DFT results

[r2SCANh] OsNa2O4 [P-62m, hexagonal] (remark: without LO-TO splitting): top zone-centre optical mode = 880 cm-1
[r2SCAN] braunite (Mn7SiO12): total magnetic moment per atom = 1.45 μB per atom
[isotropic Eliashberg theory in r2SCAN] LaSc2O4 [Cmcm]: isotropic Migdal–Eliashberg critical temperature = 0.1 K
[rev-vdW-DF2] Ho2SBr2 [R-3m, rhombohedral]: volumetric mass density = 6.82 g/cm3, ΔE vs. competing phases = -60 meV per atom, D(EF) = 0.31 per eV per atom
[r2SCAN] ZrSc4N4 [R-3m, rhombohedral]: average volume per atom = 13.1 A^3/atom
[r2SCAN+rVV10] ScBiTe3 [P2/m, monoclinic], (001) surface plane: specific surface energy = 0.14 J m⁻²
[r2SCAN] Cu3BaGe2 [C2/m, monoclinic]: G = 35 GPa, Young's modulus = 88 GPa
[strained cells' stresses (r2SCAN)] WMg3N4 [Pmn21, orthorhombic]: longitudinal modulus M passed to AMSET = 212 GPa
[r2SCAN] TiSrTeO6 [P312, trigonal], (11-22) surface plane: specific surface energy = 0.92 J m⁻²
[r2SCAN+rVV10] Sn2ZnMgSb4 [I-4, tetragonal], (112) surface plane: specific surface energy = 0.59 J m⁻²
[r2SCAN] wurtz-stannite SnCdLi2S4: average volume per atom = 22.8 A^3/atom; vs experiment: volume = 22.48 Å³/atom (296 K, diffraction)
[an optimally tuned hybrid with spin-orbit coupling] Bi4Ta2O11 [P-1]: theoretical Eg = 4.08 eV
[r2SCAN] Zn5Co3 [P4/mmm, tetragonal]: total magnetic moment per atom = 0.58 μB per atom
[r2SCAN] Cu2MgSiS4 [I-42m]: lattice thermal conductivity along the a axis at 300 K from the Boltzmann transport equation with r2SCAN = 6.32 W/(m K), lattice thermal conductivity along the b axis at 300 K (BTE, r2SCAN) = 6.32 W/(m K), κph ∥ c (300 K, BTE, r2SCAN) = 5.05 W/(m K), mean free path above which phonons carry half of the heat at 300 K (Boltzmann transport, r²SCAN) = 104.0 nm, direction-averaged phonon thermal conductivity of the isotopically pure crystal at 300 K from the Boltzmann transport equation with r2SCAN = 5.94 W/(m K), r2SCAN BTE 4ph share of heat-carrying phonon scattering at T = 300 K = 12.6 %
[r2SCAN's bands fitted to HSE06's (without spin-orbit coupling)] Mg2Ga2Te2S3 [P-3m1], temperature: 600, bands: hse06, carriers: holes, doping: 19: input band gap at the HSE06 level = 2.27 eV
[vdW-DF-cx] Pd3LaH6 [R3, rhombohedral]: total magnetic moment per atom = 0.00 μB per atom
[r2SCAN] monoclinic YLiO2, (110) surface plane: specific surface energy = 0.97 J m⁻²
[r2SCAN] Ga2Co5Fe [R-3m, rhombohedral]: E_f = -0.18 eV per atom
[r2SCAN] Tb2SeS [I41/amd], (100) surface: specific surface energy = 0.59 J m⁻²
[a fit to the RPA's screening (on r2SCAN's bands)] grossite CA2: screening parameter μ = 1.37 Å⁻¹
[Boltzmann equation in r2SCAN+U] NiAsO3 [P1, triclinic] (remark: without scattering by spins): ratio of maximum to minimum directional lattice thermal conductivity at 300 K from the Boltzmann transport equation with r2SCAN+U = 2.26, lowest directional κL at 300 K (r2SCAN+U, phonon BTE) = 4.03 W/(m K), directionally averaged κL at 300 K (BTE, r2SCAN+U) = 6.56 W/(m K), orientationally averaged lattice contribution to the thermal conductivity for a crystallite size of 50 nm at 300 K (DFT+U, r2SCAN functional) = 3.5 W/(m K)
[PBEsol] TiNiSi-type SnPdLa, wavelength: 800, thickness: 10: plasma energy (minimum over polarisation directions) = 2.63 eV, intermediate-to-maximum principal plasma frequency ratio = 0.93, reflectance R at λ = 800 nm = 49 %, localised surface plasmon Q factor (−ε1/ε2) for 800 nm light = 0.00, CIE L* = 76, a* = -2
[r2SCAN] CdSr2As2 [Cmc21, orthorhombic]: G = 27 GPa, Young's modulus = 67 GPa
[r2SCAN] stannite-type HgCu2GeS4: volumetric mass density = 5.52 g/cm3, ΔE vs. competing phases = -1 meV per atom, cohesion energy = 3.37 eV per atom; vs experiment: density = 5.5339 g/cm³ (low-temperature tetragonal, calculated from X-ray cell)